Computed values

At the PBEsol level, the (100) face of perovskite yttrium chromite (5.5 Å film) (remark: not the ground state) shows a magnetization M of 0.6 μ_B/atom.
According to rev-vdW-DF2, the (110) surface of Ta2MoCo (space group Fm-3m) (4.5 Å film) has a magnetization M of 0.0 μ_B/atom.
According to r2SCAN, rhombohedral Mn<sub>2</sub>SeTe (space group R3m, No. 160) (remark: not the ground state) has a magnetization M of 2.5 μ_B/atom.
At the PBEsol level, Fe3Co (space group Cmmm) shows a magnetization M of 2.3 μ_B/atom. Measurements on Fe0.75Co0.25 (alloy, Im-3m) find a saturation moment per atom of 2.45 μB (magnetization).
According to PBEsol, a (111) film of Cu3Ni (about 8 Å thick, with Co for the outermost Cu) (remark: doubtful) has a magnetization M of 0.7 μ_B/atom.
At the PBE level, Sr2MoCrO6 (space group P4/mmm) (remark: not the ground state) shows a magnetization M of 0.2 μ_B/atom.
According to r2SCAN, the (110) face of tetragonal CrN<sub>5</sub>Ti<sub>3</sub>Zr (space group I4mm, No. 107) (8.6 Å film) has a magnetization M of 0.3 μ_B/atom.
According to HSE06, the (001) face of tetragonal ErLiO<sub>2</sub> (space group I4<sub>1</sub>/amd, No. 141) (7.8 Å film) has a magnetization M of 0.8 μ_B/atom.
At the PBEsol level, cubic erbium phosphide (space group Fm-3m, No. 225) (remark: not the ground state) shows a magnetization M of 1.4 μ_B/atom.
According to PBE+D3(BJ), a freestanding sheet of tetragonal iron monotelluride (3 layers) has a magnetization M of 1.0 μ_B/atom.
At the PBE level, orthorhombic CrN<sub>3</sub>TiZr (space group Imm2, No. 44) shows a magnetization M of 0.4 μ_B/atom.
At the rSCAN level, the (001) face of monoclinic tricobalt tetraselenide (space group C2/m, No. 12) (15.8 Å film) shows a magnetization M of 0.3 μ_B/atom.